Computed values

| Formula | Symmetry | Functional | Remark | Formation energy [eV/atom] | experimental value |
|---|---|---|---|---|---|
| KNaCdS2 | No. 13 | GGA-PBEsol | - | -0.85 | - |
| YCd2NbO6 | No. 146 | SevenNet-l3i5+D3(BJ) (machine-learned potential) | - | -2.25 | - |
| B12SiC | No. 160 | PET-OMat-S (machine-learned potential) | - | -0.01 | - |
| CsLiCdTeSe | No. 20 | HSE | - | -1.11 | - |
| Cd2SiS4 | No. 121 | GGA-PBEsol | - | -0.67 | - |
| BaSn2O3 | No. 15 | vdW-DF2 | - | -2.08 | - |
| Ba5Mg | No. 189 | GGA-PBEsol | - | 0.04 | - |
| ordered MoSi0.5Ge0.5 | No. 10 | GGA-PBEsol | - | 0.02 | - |
| CsBiO2 | C2/c | MACE-MPA-0 (machine-learned potential) | - | -1.48 | - |
| Cs2RhF5 | P4/mmm | GGA-PBEsol | - | -2.23 | - |
| Tl2SnPbTe3 | Cm | HSE | - | -0.33 | - |
| LaScCu2O2Te2 | No. 99 | HSE | - | -1.92 | - |
| nickel monoboride | No. 62 | r²SCAN | doubtful: it includes the strain energy of another functional's geometry | -0.24 | NiB (Cmcm): formation enthalpy = -46 kJ/mol (quoted from thermochemical reference data) |
| CuNiP | F-43m | RPA@r²SCAN | - | -0.18 | - |
| RbTcF6 | Fm-3m | GGA-PBEsol | - | -2.30 | - |
| KBiTi2O6 | No. 99 | LDA | doubtful: it includes the strain energy of another functional's geometry | -2.75 | - |
| 2H-aluminum phosphide | - | RPA@r²SCAN | - | -0.81 | AlP (sphalerite, F-43m): formation enthalpy = -0.8633 eV/atom |
| ScPdZn | Cmcm | OFR2 | doubtful: it includes the strain energy of another functional's geometry | -0.71 | - |
| KNaC2N2 | No. 15 | r²SCAN | - | -0.38 | - |
| Rh3Mg2In | No. 164 | MS1 | - | -0.54 | - |
| MgY2SiO6 | No. 87 | MACE-MPA-0 (machine-learned potential) | - | -3.23 | - |
| CrGeSTe | R-3m | HSE | doubtful: it relaxed to a cell whose proportions differ from the given one's by over 8% | -0.36 | - |
| In2Ga2AlP5 | No. 119 | PET-OMAD-S (machine-learned potential) | - | -0.34 | - |
| Sr3Ag2Cu2P4 | No. 164 | rMS-RPBEl | doubtful: it includes the strain energy of another functional's geometry | -0.55 | - |